We ran r2SCAN+SOC on orthorhombic La4Bi3Te (Pmmm, orthorhombic) (remark: doubtful: it includes the strain energy of another functional's geometry) and found that its energy relative to the I4/mmm order is 2.240 meV/atom.
We ran PET-OMAD-S (machine-learned potential) on rhombohedral BaCa2Zn2MgCd (R3m, rhombohedral) and found that its elastic constant C44 is 12.99 GPa, its Poisson's ratio (Hill average) is 0.337, its longitudinal speed of sound in a polycrystal is 2.945 km/s, its transverse speed of sound in a polycrystal is 1.461 km/s and its elastic Debye temperature is 157.7 K.
When monoclinic C6H10O6 (C2, monoclinic) (under 6 GPa pressure) is calculated with HSE06+D3 (remark: doubtful), the electron effective mass is 5.26 electron masses.
We ran mBEEF on tetragonal Ir2PtAl3 (P4/mmm, tetragonal) and found that its calculated band gap is 0.00 eV.
We ran DFT (PBEsol) on trigonal ordered CsLaTe0.5Se1.5 (P3m1, trigonal) and found that its hole mass (harmonic mean over directions) is 0.704 m_e.
When trigonal HfNbS4 (P-3m1, trigonal) is calculated with HSE06 hybrid DFT, the density of states within about 0.4 eV of the Fermi level is 0.286 states/eV per atom.
When C15 HfW2 (Fd-3m) (on the lattice of TaW2) is calculated with PET-MAD-S 1.6 (machine-learned potential), the bulk modulus is 227 GPa.
We ran PET-MAD-S 1.6 (machine-learned potential) on rhombohedral W4Mo3 (R-3m, rhombohedral) (+2.4% equibiaxial strain in (0001), other strain components zero) and found that its energy relative to the unstrained cell is 27.89 meV/atom and its mean in-plane stress, positive in tension is 11.21 GPa.
When tetragonal Ru8Ni (I4/mmm, tetragonal) is calculated with r2SCAN meta-GGA, the density of states within about 0.2 eV of the Fermi level is 1.007 states/eV per atom.
We ran vdW-DF-cx on monoclinic InSeF (C2/m, monoclinic) and found that its hole mass (harmonic mean over directions) is 0.701 m_e.
We ran DFT-LDA on tetragonal LiAlSe2 (I-42d, tetragonal) (-2.4% strain along the [100] axis, no transverse cell relaxation) and found that its hole mass (harmonic mean over directions) is 0.519 m_e, its energy relative to the unstrained cell is 2.502 meV/atom and its uniaxial stress, positive in tension is -1.453 GPa.
We ran r2SCAN meta-GGA on tetragonal TaRu8 (I4/mmm, tetragonal) (ε_[001] = -0.5%, uniaxial) and found that its volume is 14.1 Å³ per atom.
We ran HSE06 hybrid DFT on rhombohedral ordered Zn0.4Cd0.6S0.6Te0.4 (R3m, rhombohedral) and found that its calculated smallest direct gap is 0.743 eV.
When tetragonal ordered Sn0.75Ge0.25 (I-42d, tetragonal) is calculated with GAM, the volume is 27.5 Å³ per atom.
We ran SOGGA on Cs2In2Bi2S (I4/mmm) (remark: doubtful: it includes the strain energy of another functional's geometry) and found that its formation energy is -0.33 eV per atom.
When CaSiSeO6 (P312) is calculated with HSE06 hybrid DFT, the calculated smallest direct gap is 5.646 eV.
We ran LDA+U on trigonal Ca2MnS3 (P-3m1, trigonal) (same cell size and shape as Ca2MgS3) and found that its hole mass (harmonic mean over directions) is 0.494 m_e and its largest spin moment on one atom is 4.607 μB.
When triclinic C4H12F4O2S2Sn2 (P-1, triclinic) (under 3 GPa pressure) is calculated with r2SCAN+D3(BJ)-ATM, the volume is 9.9 Å³ per atom. Experiment gives C4H12F4O2S2Sn2 (P-1) at ambient pressure a volume of 11.90 Å³/atom (100 K, diffraction).
We ran r2SCAN meta-GGA on tetragonal ordered Mg0.5Cd0.25Zn0.25Te (I-42m, tetragonal) and found that its volume is 32.7 Å³ per atom.
We ran PBEsol+D3(BJ) on rhombohedral CH6BF4N3 (R3m, rhombohedral) (under 4 GPa pressure) and found that its electron effective mass is 2.01 electron masses.
We ran HSE06 hybrid DFT on ScAl3N4 (P-43m) and found that its calculated band gap is 4.47 eV.
When hexagonal Zr3Pd2PtIn3 (P-62m, hexagonal) is calculated with r2SCAN meta-GGA, the density is 9.678 g/cm³, the mean distance to the nearest neighbour is 2.800 Å, the lattice constant a is 7.465 Å, the lattice constant c is 3.648 Å and the mean distance from the Zr site to its 13 nearest neighbours is 3.144 Å.
When monoclinic C6H9N3S2 (P21, monoclinic) (biaxial ε∥ = +3%, (001) plane) is calculated with HSE06+D3(BJ) (remark: doubtful), the hole mass (harmonic mean over directions) is 3.363 m_e.
We ran DFT (PBEsol) on cubic YS (F-43m, cubic) and found that its volume is 27.6 Å³ per atom. In the lab, YS (Fm-3m) shows a volume of 20.65 Å³/atom (diffraction).